Q: What does MEAM (force field) give for a (0001)-oriented Pt<sub>3</sub>Al<sub>2</sub> surface (P6<sub>3</sub>/mmc) (19.4 Å thick film)?
A: The surface energy is 1.4 J/m2.

Q: What does HSE06 give for a neutral Li vacancy in LiGeBiTe<sub>3</sub> (P3m1) (24 atoms per supercell)?
A: The theoretical width of the largest electronic gap close to E<sub>F</sub> is 1.260 eV and the theoretical highest occupied to lowest unoccupied eigenvalue gap is 0.000 eV.

Task: estimate the PET-OMat-S+D3(BJ) (machine-learned potential) result for a Bi dopant on a Se site (site 3 of 7) in Cd<sub>5</sub>Zn<sub>2</sub>Se<sub>7</sub> (R3m) (1 in every 21 substituted).
Answer: ΔE<sub>sub</sub> 2.3 eV

Task: estimate the LDA result for a (10-10)-oriented Cu<sub>2</sub>Si surface (P-62m) (15.9 Å thick film) (remark: doubtful: it includes the strain energy of another functional's geometry).
Answer: surface energy 1.4 J/m2

Q: What does HSE06 give for Ti<sub>4</sub>MoNi (P4/mmm)?
A: The density of states N(E) averaged over approximately E<sub>F</sub> ± 0.2 eV is 1.004 states/eV per atom.

Task: estimate the PBEsol result for a Bi dopant on a Mo site (site 1 of 3) in Ti<sub>5</sub>Mo<sub>3</sub>N<sub>4</sub> (Pmm2) (1 in every 6 substituted).
Answer: ΔE<sub>sub</sub> 3.6 eV

Q: What does HISS give for a neutral Al vacancy (next to 2 Al and 10 Pt) in Pt11Al5 (P2/m) (32-atom cell)?
A: The density of states N(E) averaged over approximately E<sub>F</sub> ± 0.4 eV is 0.349 states/eV per atom.

Q: What does r2SCAN give for a Si dopant on a C site in Nb<sub>3</sub>Al<sub>2</sub>C (P4<sub>1</sub>32) (1 in every 4 substituted)?
A: The lattice parameter a is 7.204 Å, the mean dopant–neighbour distance over the 6 closest atoms is 2.441 Å and the atomic volume change ΔΩ/Ω<sub>0</sub> is 4.668 %.

Q: What does r2SCAN give for an Ir dopant on a W site in barium tungstate (BaWO<sub>4</sub>) (C2/c) (1 in every 4 substituted) (remark: doubtful)?
A: The theoretical width of the largest electronic gap close to E<sub>F</sub> is 1.786 eV.

Task: estimate the MS0 result for potassium bromide (KBr) (R3m).
Answer: V/N 37 A^3/atom
As measured, KBr (Fm-3m) has a volume of 35.69 Å³/atom (diffraction).

Q: What does SCAN give for neutral antisite Ge on the Si sublattice (site 4 of 7) in Sn<sub>2</sub>Ge<sub>3</sub>Si<sub>7</sub> (Pm) (24-atom supercell, elemental reference states) (remark: doubtful: it includes the strain energy of another functional's geometry)?
A: The defect formation enthalpy ΔH<sub>f</sub> is -0.1 eV.

Q: What does LDA give for Ru<sub>4</sub>Au<sub>5</sub> (I4/mmm)?
A: The density of states N(E) averaged over approximately E<sub>F</sub> ± 0.4 eV is 1.057 states/eV per atom.